compound, symmetry, case, method, remark, highest Γ-point phonon frequency [cm-1], measured
CdO, Fm-3m, +1.6% uniaxial strain along [110], PBE, without LO-TO splitting, 251, "unstrained CdO (rocksalt, Fm-3m): highest zone-centre phonon 262 cm⁻¹ (infrared measurements)"
CuAu-ordered GaAlAs2, P-4m2, biaxially strained by -2% in the (001) plane, PBE, without LO-TO splitting, 370, -
Ba2HfTe4, I4/mmm, -, PET-OMat-S (machine-learned potential), without LO-TO splitting, 172, -
cubic CdZrO3, -, -, r²SCAN, without LO-TO splitting, 624, -
Lu2AgTl intermetallic, Fm-3m, -, rev-vdW-DF2, "doubtful: the pseudopotential, basis or grid may have caused an error; without LO-TO splitting", 101, -
Ba1 Hf1 O6 Sn1 Sr1, Pmmm, -, MACE-MPA-0 (machine-learned potential), without LO-TO splitting, 728, -
In2GaAlN4 (indium gallium aluminum nitride), I-4, biaxially strained by +3% in the (001) plane, PBEsol, without LO-TO splitting, 646, -
Ta3NbS8, -, sheet, PET-MAD-S 1.6 (machine-learned potential), without LO-TO splitting, 362, -
HfMoN2 (hafnium molybdenum nitride), P-6m2, biaxially strained by -2% in the (0001) plane, r²SCAN, without LO-TO splitting, 564, -
Hg1 S2 Se2 Zn3, Pmm2, -, PBEsol, without LO-TO splitting, 302, -
KHgAs, P63mc, -, PET-OMat-S (machine-learned potential), without LO-TO splitting, 134, -
Ce3Sn, Pm-3m, -, PET-OMat-S (machine-learned potential), without LO-TO splitting, 125, -